DFT results

1. W₂Co₃Cu₂Ni in C2, no. 5: GGA-PBEsol cell volume per atom 11.8 Å³/atom
2. Ca₂RuZn₆(0001) slab in P3̄m1, no. 164, 11.6 Å film: r²SCAN D(E) averaged from about 0.2 eV below to about 0.2 eV above EF 0.470 states/eV per atom
3. ZnGeO3 in Pnma, (100) surface, 7.6 Å film: HSE calculated bandgap 3.24 eV
4. CuSn₄ in P4/nbm, no. 125: DFT-LDA B0 47 GPa
5. HfSn₂SiO₈ in I4̄m2, no. 119, substitutional gallium impurity at the silicon site (Ga_Si), 1 in 4: r²SCAN calculated widest gap in the density of states around EF 2.967 eV, calculated E_gap (HOMO-LUMO) 0.000 eV
6. Sn₃PtS₄Se₄ in Pm, no. 6, neutral sulfur-site vacancy (V_S) (site 1 of 4), 24-atom cell: DD-r2SCANH calculated widest gap in the density of states around EF 1.589 eV, calculated E_gap (HOMO-LUMO) 1.589 eV
7. Zr3RhCo2Ga3, (10-10) film, about 12 Å thick (on the ordered crystal's own axes), with Mn for the outermost Co: GGA-PBEsol workfunction 4.00 eV
8. Fe8Pt in I4/mmm, (100) surface, 17.1 Å film: GGA-PBEsol workfunction 4.08 eV
9. CaScCuSe₃(010) slab in P2₁/m, no. 11, 7.7 Å film: HSE calculated bandgap 2.44 eV
10. Mn₂Pt₆Ni(001) slab in Fmmm, no. 69, 17.4 Å film: GGA-PBEsol (remark: not the ground state) average nearest-neighbor distance 2.598 angstrom, slab thickness d between the centres of the outermost atoms 15.43 angstrom, minimum atomic pair distance r_min 2.559 angstrom
11. Ni₃GeSi₂ in P2₁/m, no. 11: r²SCAN D(E) averaged from about 0.4 eV below to about 0.4 eV above EF 0.302 states/eV per atom
12. HfWSi in Pnma, no. 62, substitutional aluminum impurity at the silicon site (Al_Si), 1 in 8: GGA-PBEsol substitution energy E_sub 1.22 eV
13. ScZr₄In₅(101) slab in P4/mmm, no. 123, 9.3 Å film: r2SCAN+D3(BJ) γ_surf 1.82 J/m2
14. Ga₅As₄Sb(100) slab in I4̄, no. 82, 13.6 Å film: GGA-PBEsol valence band maximum below the vacuum level 4.71 eV
15. chalcopyrite-type zinc silicon diphosphide, substitutional rhodium impurity at the zinc site (Rh_Zn), 1 in 8: r²SCAN (remark: doubtful) calculated widest gap in the density of states around EF 0.604 eV [measured: undoped ZnSiP2 (I-42d): band gap = 2.2 eV (approximate value)]
16. ScInAl₂N₄(112̄0) slab in P3m1, no. 156, 6.6 Å film: GGA-PBEsol valence band maximum below the vacuum level 4.95 eV
17. wurtz-stannite CZSiS, substitutional antimony impurity at the copper site (Sb_Cu), 1 in 8: HSE calculated widest gap in the density of states around EF 1.649 eV, calculated E_gap (HOMO-LUMO) 1.649 eV [measured: undoped Cu2ZnSiS4 (orthorhombic, wurtzite-derived, Pmn21): band gap = 3.04 eV]
18. CsAgZrF₆ in P312, no. 149, neutral hydrogen interstitial (Hᵢ), 27-atom cell: DFT-LDA calculated widest gap in the density of states around EF 2.982 eV, calculated E_gap (HOMO-LUMO) 0.261 eV
19. Cd₂Sn₂PSb₃ in C2, no. 5, neutral cadmium-site vacancy (V_Cd), 32-atom cell: GGA-PBEsol mean outward relaxation of the nearest neighbours around the defect -0.407 angstrom, maximum host-atom displacement Δr_max 0.530 angstrom
20. LaZnSi(110) slab in I4₁md, no. 109, 7.5 Å film: OFR2 (remark: doubtful: it includes the strain energy of another functional's geometry) γ_surf 1.20 J/m2
21. Sc₆Sb₅Te(010) slab in C2/m, no. 12, 18.5 Å film: HSE calculated bandgap 0.00 eV
22. MgNb₂Ir₂ in P4/mbm, no. 127, substitutional hafnium impurity at the niobium site (Hf_Nb), 1 in 12: r²SCAN substitution energy E_sub -0.70 eV
23. manganese tetraboride (MnB₄) in Pnnm, no. 58: SevenNet-0 (machine-learned potential) B0 204 GPa [measured: MnB4 (monoclinic, Peierls-distorted, P21/c): bulk modulus = 254 GPa (synchrotron powder X-ray diffraction in diamond anvil cell)]
24. rhombohedral barium metatitanate: N12 elastic stiffness coefficient c44 37.44 GPa, Poisson's ratio (Hill) 0.305, longitudinal sound velocity vl (polycrystalline) 5.378 km s⁻¹, transverse wave speed cT in a polycrystalline solid 2.849 km s⁻¹, Debye temperature from elastic constants 405.8 K [measured: BaTiO3 (P4mm): Poisson's ratio = 0.31 (ceramic, density 5.5 g/cm3), longitudinal speed of sound = 5.65 km/s (density 5.5 g/cm3), transverse speed of sound = 2.9 km/s]